First-principles data

| formula | symmetry | system | functional | remark | result | lab value |
|---|---|---|---|---|---|---|
| Mg2MnCl6 | C2/m | spins alternating (001) planes | rMS-RPBEl | - | maximum site-projected spin moment 4.525 μB | - |
| Ba2SrFeO6 | I4/m | - | HSE06 | - | maximum site-projected spin moment 2.690 μB | - |
| CeMnFeGe2 | I-4m2, no. 119 | - | PBEsol | - | maximum site-projected spin moment 2.361 μB | - |
| RhSeSO8 | Cm, no. 8 | at 2 GPa | B3LYP | - | maximum site-projected spin moment 0.536 μB | - |
| Rb2MnCl6 | Fm-3m, no. 225 | ferromagnetic alignment | PBEsol | - | maximum site-projected spin moment 2.841 μB | - |
| Co2PtNi | Amm2 | - | LDA | - | maximum site-projected spin moment 1.685 μB | - |
| CuGeF4 | C2/c, no. 15 | - | r²SCAN0 | - | maximum site-projected spin moment 0.850 μB | - |
| manganese disulfide (MnS2) | P6_3mc, no. 186 | ferromagnetic alignment | r²SCAN+rVV10 | - | maximum site-projected spin moment 3.168 μB | MnS2 (pyrite, Pa-3): ordered moment 5 μB (for Mn) |
| Cr2Pt3 | I4/mmm, no. 139 | - | MS0 | doubtful | maximum site-projected spin moment 2.510 μB | - |
| Ru2FeAl | Fm-3m, no. 225 | ferromagnetic alignment | PBEsol | - | maximum site-projected spin moment 2.654 μB; density of states N(E) averaged over approximately EF ± 0.4 eV 0.765 states/eV per atom; spin polarisation of the electronic states near the Fermi level 38.69 % | - |
| Rb2MnFeC6N6 | Fm-3m | - | PBEsol+SOC | - | maximum site-projected spin moment 4.403 μB; maximum absolute site-resolved orbital moment m_orb 0.002 μB | - |
| europium hydride chloride (EuHCl) | P4/nmm, no. 129 | +1% [110] uniaxial strain | PBEsol | - | maximum site-projected spin moment 6.637 μB; E_strained − E_unstrained 0.365 meV per atom; stress along the uniaxial loading direction (positive for tension) 0.825 GPa | - |
| Mg2MoInO6 | R3, no. 146 | ε_biax = +2% in the (0001) plane, all other strains zero | HSE06 | - | maximum site-projected spin moment 0.876 μB; E_strained − E_unstrained 10.46 meV per atom; half-trace of the in-plane stress tensor (compression negative) 7.911 GPa | - |
| Sr2RuAlO6 | Fm-3m, no. 225 | ε_biax = +2% in the (001) plane, all other strains zero | HSE06 | not the ground state | maximum site-projected spin moment 2.088 μB; E_strained − E_unstrained 10.91 meV per atom; half-trace of the in-plane stress tensor (compression negative) 7.684 GPa | - |
| MnPdP | Pmmn | spins parallel | MS-PBEl | - | maximum site-projected spin moment 2.032 μB | - |
| hexagonal triuranium octoxide | - | initial symmetry P-62m | HSE06 | - | maximum site-projected spin moment 0.590 μB | - |
| Cs2RbCuF6 | Fm-3m, no. 225 | - | MGGAC | - | maximum site-projected spin moment 1.216 μB | - |
| WRhCoCu | F-43m, no. 216 | - | LDA | doubtful | maximum site-projected spin moment 0.000 μB | - |
| osmium tetrachloride (OsCl4) | Cmmm, no. 65 | - | HSE06 | - | maximum site-projected spin moment 1.493 μB | - |
| CuCrO2 | P63/mmc | - | LDA | - | maximum site-projected spin moment 2.636 μB | CuCrO2 (R-3m): ordered moment 2.8 μB (single crystal, for Cr, 5 K, neutron diffraction) |
| ScMnF5 | C2/c, no. 15 | - | PBEsol | - | maximum site-projected spin moment 4.230 μB | - |
| MnNiCl6 | P-31m | - | PBE0 | - | maximum site-projected spin moment 3.247 μB | - |
| UWB4 | Cmmm, no. 65 | (001)-plane biaxial strain: +3% | r2SCAN | doubtful | maximum site-projected spin moment 1.885 μB; E_strained − E_unstrained 26.68 meV per atom; half-trace of the in-plane stress tensor (compression negative) 13.03 GPa | - |
| wolframite-type MnMoO4 | P2/c | -2.25% biaxial strain in the (001) plane, other dimensions held | r2SCAN | - | maximum site-projected spin moment 4.309 μB; E_strained − E_unstrained 11.07 meV per atom; half-trace of the in-plane stress tensor (compression negative) -7.193 GPa | - |
| Ti2ZrMoS8 | P2/m | -1.5% uniaxial strain along [100] | HSE12 | - | maximum site-projected spin moment 1.531 μB | - |
| NiZrGeAs | P4/nmm | at 2 GPa | LDA | - | maximum site-projected spin moment 0.000 μB | - |
| MgCoO2 | P4/mmm, no. 123 | - | HSE06 | not the ground state | maximum site-projected spin moment 2.722 μB | - |
| anhydrous copper nitroprusside (FeCuC5N6O) | - | - | HSE06 | - | maximum site-projected spin moment 0.773 μB | - |
| silver ferrite (AgFeO2) | P6_3/mmc, no. 194 | AFM ↑↓↑↓ | WC | - | maximum site-projected spin moment 1.020 μB; ΔE vs. the FM-start solution 9.662 meV per Fe atom | - |
| iron(III) bromide (FeBr3) | R-3, no. 148 | at 0.5 GPa | r²SCAN+rVV10 | - | maximum site-projected spin moment 3.942 μB | FeBr3 (R-3) at ambient pressure: ordered moment 4.9 μB (single crystal, for Fe, 4.8 K, single-crystal neutron diffraction) |
| Na2ZnMnCl6 | R3, no. 146 | fixed Na2CdMnCl6 cell | DD-r²SCANH | - | maximum site-projected spin moment 4.621 μB | - |
| copper manganese tin sulfide (Cu2MnSnS4) | Aem2, no. 39 | - | HSE06 | - | maximum site-projected spin moment 4.403 μB | Cu2MnSnS4 (I-42m): ordered moment 4.28 μB (for Mn, at 2 K, by neutron diffraction, on a single crystal) |